DFT results

compound & symmetry & theory & atomic volume [Å³ per atom] & expt. \\
\hline
Ba2CeMoSe6 & P4/mmm & DFT-PBEsol & 28.9 & - \\
ordered Ge0.5Si0.5O2 & P321, trigonal & DFT-PBEsol & 16.9 & - \\
Sn2ScTaO6 & Fm-3m, cubic & MACE-MPA-0 (machine-learned potential) & 13.6 & - \\
GaAlB2N4 & Amm2, orthorhombic & DFT (r2SCAN) & 8.2 & - \\
LiAgS & F-43m, cubic & DFT-PBEsol & 17.1 & - \\
ordered Cd0.2Zn0.8Te & R3m, rhombohedral & Stillinger-Weber (force field) & 29.4 & - \\
B1 indium nitride & - & DFT-PBE & 13.0 & InN (P63mc): volume 15.39 Å³/atom (diffraction) \\
In5AlN6 & R3, rhombohedral & GFN1-xTB (tight binding) & 16.5 & - \\